DFT results

According to HSE06, L12 Fe₃Ga (+4.5% [001]/[110] shear strain) (remark: without LO-TO splitting) has a top zone-centre optical mode of 300 cm⁻¹.
According to HSE06, Ca₂AsP₇ (P1) has a theoretical direct band gap of 1.541 eV.
According to TASK, ZnCdN₄F₄ (C2/m) (remark: doubtful) has a hole conductivity effective mass (directional harmonic mean) of 5.401 m0.
According to optB86b-vdW, Sr₂Sc₂O₂S₃ (C2/m) (remark: doubtful: it includes the strain energy of another functional's geometry) has an enthalpy of formation of -2.72 eV/atom.
At the HSEsol level, Ga₂TeS (P3̄m1) (+6.75% [11̄00]/[0001] shear strain) shows a theoretical band gap of 1.39 eV.
At the r2SCAN+D3(BJ)-ATM+SOC level, Al2Ru (Pmmm) shows a mean atomic volume of 13.7 Å3/atom.
At the r2SCAN level, IrSiGe (Pmn2₁) shows a crystallographic density D_x of 9.919 g/cc, an average nearest-neighbour interatomic distance of 2.414 Å, a cell length a of 2.859 Å, a cell parameter along the b axis of 5.795 Å, a unit-cell edge length c of 5.919 Å and a mean distance between the iridium site and the 8 closest atoms of 2.566 Å.
According to WC, BeCa2O3 (Imm2) has an average electron effective mass of 1.01 m0.
At the HSE06 level, chalcopyrite InGaP₂ (I4̄2d) (remark: doubtful: it includes the strain energy of another functional's geometry) shows an enthalpy of formation of -0.41 eV/atom.
At the PBEsol level, Sc₃AlO (Cmmm) shows an enthalpy of formation of -1.49 eV/atom.
At the PET-MAD-S 1.6 (machine-learned potential) level, YScAg₃ (Cmcm) shows a mean atomic volume of 20.9 Å3/atom.
According to HISS+SOC, Ba2CuNiGe6 (Amm2) (at 8 GPa) has a DOS near E_F (about ±0.2 eV) of 0.240 states/eV per atom.
According to r2SCAN0, Ga₃BP₄ (R3m) has a theoretical band gap of 2.46 eV.
At the PET-OMat-S (machine-learned potential) level, Ga₇P₃As₂Sb₂ (R3m) shows a G_H of 35.90 GPa, a Hill-averaged Young's modulus of 89.30 GPa, a single-crystal elastic constant C11 of 109.4 GPa, a single-crystal elastic constant C12 of 33.03 GPa, a single-crystal elastic constant C13 of 28.52 GPa and a single-crystal elastic constant C33 of 123.8 GPa.
According to PBEsol, RbCdYBr₅Cl (P1) (+2% [001] uniaxial strain, lateral dimensions fixed) has a strain energy of 0.472 meV atom⁻¹ and a uniaxial stress σ (positive in tension) of 0.207 GPa.
Experiment gives unstrained PtMn (P4/mmm) a band gap of 0 eV (metallic, no gap). At the SCAN level, CuAu-I-type PtMn (+2.25% (110) biaxial strain) shows a theoretical band gap of 0.00 eV.
At the r2SCAN+SOC level, MgGaAlSeS₂Te (P1) (-0.8% (001) biaxial strain) shows a strain energy of 0.478 meV atom⁻¹ and an average in-plane stress (σ_xx + σ_yy)/2 (tensile > 0) of -0.377 GPa.
At the HSE06 level, V₃C₂N (Immm) shows a theoretical band gap of 0.00 eV.
According to MACE-MPA-0 (machine-learned potential), thortveitite-type scandium pyrogermanate (-1.5% (100) biaxial strain) has a mean atomic volume of 12.7 Å3/atom.
According to rev-vdW-DF2, Cd4Zn2SSe5 (P3m1) (remark: doubtful: it includes the strain energy of another functional's geometry) has an enthalpy of formation of -0.60 eV/atom.
Measurements on unstrained NaCl (Fm-3m) find a volume of 22.19 Å³/atom (diffraction). According to r2SCAN, rock-salt sodium chloride (Fm3̄m) (+2.4% (110) biaxial strain) has a mean atomic volume of 22.5 Å3/atom.
At the r2SCAN level, SrAgGa₃ (Fmm2) shows a cell length a of 6.145 Å, a cell parameter along the b axis of 6.161 Å, a unit-cell edge length c of 11.26 Å, a crystallographic density D_x of 6.304 g/cc, an average nearest-neighbour interatomic distance of 2.767 Å and an average distance between Sr and its 16 nearest neighbours of 3.450 Å.
At the PBEsol level, L12 Pt3In (Pm-3m) shows a softest optical mode frequency at q = 0 (negative if unstable) of 103.2 cm⁻¹, a λ of 0.394 and an electronic mean free path at T = 300 K of 5.647 nm.
Experiment gives CdCu2SiS4 (Pmn21) a band gap of 2.45 eV (orthorhombic). At the DD-r2SCANH level, wurtz-stannite CdCu₂SiS₄ shows a theoretical direct band gap of 2.415 eV.